Crystal & Space group & System & Method & Average volume per atom [A^3/atom] & experiment \\
\hline
tetragonal YC₂ & - & -1% [110] uniaxial strain & N12 & 13.3 & unstrained YC2 (I4/mmm): volume 13.95 Å³/atom (diffraction) \\
Ti₂PtPdGa₂ & P-6m2 & at 16 gigapascals & r2SCAN-L & 14.0 & - \\